{"formula": "SnGeS2", "sg": "R-3m, No. 166", "xc": "r2SCAN meta-GGA", "enthalpy of formation [eV atom⁻¹]": -0.27}
{"formula": "GaAlP2", "sg": "P3m1", "case": "+3% uniaxial strain along [0001]", "xc": "DFT-LDA", "remark": "without LO-TO splitting", "highest-frequency Γ mode without LO–TO splitting [1/cm]": 434}
{"formula": "TaMoC2", "sg": "P4/mmm, No. 123", "case": "uniaxial [110] strain of +2%", "xc": "PET-MAD-S 1.6 (machine-learned potential)", "cell volume per atom [Å3/atom]": 10.9}
{"formula": "Sb2Se2Te", "case": "sheet, +0.75% uniaxial strain in its plane, at right angles to a shortest lattice vector", "xc": "r2SCAN+D4", "m_e* [m0]": 0.12}
{"formula": "Na2PdF6", "sg": "Fm-3m", "xc": "GGA-PBEsol", "remark": "doubtful", "hole effective mass (harmonic mean over directions) [m0]": 3.422}
{"formula": "cubic BaBiO3", "sg": "Fm-3m, No. 225", "xc": "r2SCAN meta-GGA", "cell volume per atom [Å3/atom]": 16.8, "observed": "volume = 16.90 Å³/atom (diffraction)"}
{"formula": "In2Ga2Se3Te", "sg": "P3m1, No. 156", "xc": "DFT-LDA", "remark": "doubtful: it includes the strain energy of another functional's geometry", "enthalpy of formation [eV atom⁻¹]": -0.42}
{"formula": "W3SnSe8", "sg": "Pmm2", "xc": "rev-vdW-DF2", "cell volume per atom [Å3/atom]": 22.7}
{"formula": "CdAg2Sn", "sg": "Fm-3m, No. 225", "xc": "GGA-PBEsol", "remark": "doubtful: the cell is unstable against strain in DFT", "elastic constant C11 [GPa]": 71.11, "elastic constant C12 [GPa]": 87.27, "elastic constant C44 [GPa]": 9.59}
{"formula": "In2B3N4P", "sg": "Imm2", "xc": "GGA-PBEsol", "enthalpy of formation [eV atom⁻¹]": -0.11}
{"formula": "MnFePt6", "sg": "P4/mmm, No. 123", "xc": "DFT-LDA", "remark": "doubtful: it includes the strain energy of another functional's geometry", "enthalpy of formation [eV atom⁻¹]": -0.15}
{"formula": "ScZnAlO4", "sg": "R3m", "case": "-2% biaxial strain in the (0001) plane", "xc": "rigid-ion Morse (force field)", "strain energy [meV/atom]": 8.492, "mean in-plane normal stress in the tension-positive convention [GPa]": -6.629}
{"formula": "HfS3", "sg": "P2_1/m, No. 11", "xc": "HSE06@PBE", "calculated bandgap [eV]": 2.05, "observed": "optical gap = 1.95 eV (ZrSe3 type, diffuse reflectance spectroscopy)"}
{"formula": "SiGeP2O", "sg": "P2_1, No. 4", "case": "ε_biax = +0.5% in the (010) plane", "xc": "r2SCAN meta-GGA", "longest Ge–X distance (X = first-shell neighbor) [Å]": 1.828, "strain component in the direction normal to (010) [%]": -0.056}
{"formula": "MoSn2S6", "sg": "C2/m, No. 12", "case": "uniaxial [100] strain of -1%", "xc": "rev-vdW-DF2", "magnetic moment per atom [Bohr magnetons per atom]": 0.08}
{"formula": "MoS2", "sg": "P2_1/m, No. 11", "xc": "r2SCAN+D3(BJ)", "ρ_calc [g/cm3]": 4.886, "mean nearest-neighbor separation [Å]": 2.405, "a [Å]": 5.700, "unit cell dimension b [Å]": 3.208, "unit cell dimension c [Å]": 11.95, "β angle of the conventional unit cell [°]": 95.47, "observed": "MoS2 (P63/mmc): density = 5.024 g/cm³"}